DFT results

B₃N₂As (R32) | GFN1-xTB (tight binding) (remark: doubtful: it relaxed to a cell whose proportions differ from the given one's by over 8%) | cell volume per atom: 12.0 Å³/atom
Mg2LaAs2 (P-3m1) | HSE | cell volume per atom: 24.0 Å³/atom
Mg4S2SeTe (P4mm) | HSE | theoretical energy band gap: 1.87 eV
Ti₂VC₂Si (P6₃mc) | r²SCAN | formation enthalpy: -0.86 eV atom⁻¹
Zn₃SnTe₄ (I4̄2m) | AM05 | formation enthalpy: -0.24 eV atom⁻¹
La2MnFeO6 (R-3) | HISS | theoretical energy band gap: 2.43 eV
Sr2SiO4 (P21/m) | revPBE0 | θD from the mean sound velocity: 316.4 K
Ag₂Al (I4/mmm) | r²SCAN | density ρ: 8.219 g/cm^3 | nearest-neighbor distance averaged over all atoms: 2.736 Å | a-axis lattice constant: 3.288 Å | average distance from the Ag site to its 14 nearest neighbors: 2.963 Å [measured: Ag2Al (Mg type (hP2), P63/mmc): density = 8.12 g/cm³]
Li₂NbAsO₆ (R3̄) | optPBE-vdW | formation enthalpy: -2.20 eV atom⁻¹
Ca₂AgAs (Fm3̄m) | r²SCAN | density ρ: 4.548 g/cm^3 | nearest-neighbor distance averaged over all atoms: 3.147 Å | a-axis lattice constant: 7.269 Å | average distance from the Ca site to its 8 nearest neighbors: 3.147 Å
ErFe₂Si₂ (I4/mmm), +2% biaxial strain in the (001) plane, other dimensions held | rev-vdW-DF2+U | spin polarisation in the vicinity of the Fermi level: 4.76 % | largest single-site spin moment (m_max): 2.979 Bohr magnetons
PtCu (Pm3̄m) | mTASK | electronic DOS in a window of about ±0.2 eV centered on the Fermi energy: 1.145 states/eV per atom | mean Fermi velocity ⟨vF⟩: 3.191 10⁵ m/s
RbCdInCl₆ (P312) | r²SCAN+D3(BJ)-ATM | lowest ω_opt(Γ) (< 0 if imaginary): 47.55 cm^-1 | mean electronic dielectric constant ε∞: 2.673 | n∞ (orientational average): 1.635 | linear birefringence (e-ray index minus o-ray index): -0.101
CdSnTeO₆ (P312) | GGA-PBEsol (remark: without LO-TO splitting) | highest-frequency Γ mode without LO–TO splitting: 655 cm^-1
YScAl₂N₄ (C2/m) | r²SCAN | direction-averaged hole mass mh (harmonic mean): 0.481 m0
CdGa₄P₄Se (R3m), +1% uniaxial strain along [0001] | r²SCAN+SOC | theoretical Eg^dir: 1.545 eV
Ge₃Sn₆C (R3m) | r²SCAN (remark: without LO-TO splitting) | highest-frequency Γ mode without LO–TO splitting: 532 cm^-1
GaAlNP (P3m1) | r²SCAN | a-axis lattice constant: 3.502 Å | length of lattice vector c: 11.45 Å | density ρ: 3.869 g/cm^3 | nearest-neighbor distance averaged over all atoms: 2.044 Å
Mg₅Ag₃ (Cmmm) | HISS | cell volume per atom: 19.3 Å³/atom
In₃Ga₃S₃Te₂Se (P31m) | PBEsol+D3(BJ) | cell volume per atom: 25.3 Å³/atom
In₃P₂As (C222) | TASK | electron band mass: 0.08 m0
Zn₂Cd₃SSe₄ (Imm2), +1.5% biaxial strain in the (001) plane, other dimensions held | PET-OMAD-S+D3(BJ) (machine-learned potential) | E_strain: 4.322 meV atom⁻¹ | mean in-plane stress (negative in compression): 1.837 GPa
AgScMnCl₆ (P312) | r²SCAN | cell volume per atom: 23.7 Å³/atom
Be2Cd3STe4 (Imm2), at 6 GPa | r²SCAN | static k value: 9.8
InAl₄P₄Sb (R3m) | r²SCANh | theoretical energy band gap: 1.03 eV
V₇Ge (Pm3̄) | GGA-PBEsol | formation enthalpy: -0.21 eV atom⁻¹
Sn3GeO8 (Cmmm) | PET-OMAD-S (machine-learned potential) | orientation-averaged phonon thermal conductivity at 300 K: 24.57 W m-1 K-1 | mean κ_lat of the monoisotopic crystal at T = 300 K: 25.62 W m-1 K-1
LaPO₄ (I4₁/a) | HSE | theoretical Eg^dir: 6.950 eV | direction-averaged hole mass mh (harmonic mean): 2.489 m0 | GH: 45.23 GPa | Young's modulus (Voigt–Reuss–Hill average): 122.9 GPa | elastic constant C11: 231.1 GPa | elastic constant C12: 118.4 GPa [measured: LaPO4 (P21/c): band gap = 8.7 eV, Young's modulus = 151 GPa (polycrystal); LaPO4 (monazite, P21/c): shear modulus = 52 GPa]
WAlO₄ (Cmmm), -3% uniaxial strain along [001] | r²SCAN | lowest ω_opt(Γ) (< 0 if imaginary): 152.8 cm^-1
cubic Laves phase NbCr₂ | r²SCAN | a-axis lattice constant: 6.914 Å | density ρ: 7.914 g/cm^3 | nearest-neighbor distance averaged over all atoms: 2.585 Å | smallest first-neighbour distance of chromium: 2.444 Å | maximum first-shell bond length around chromium: 2.444 Å [measured: a = 6.98 Å (C15), density = 7.7 g/cm³]
Mo4Ir3Pt (Fmm2) | r²SCAN | intrinsic resistivity at 300 K: 12.1 μΩ·cm
Ba2SnPbO6 (C2/m) | vdW-DF-cx | cell volume per atom: 15.0 Å³/atom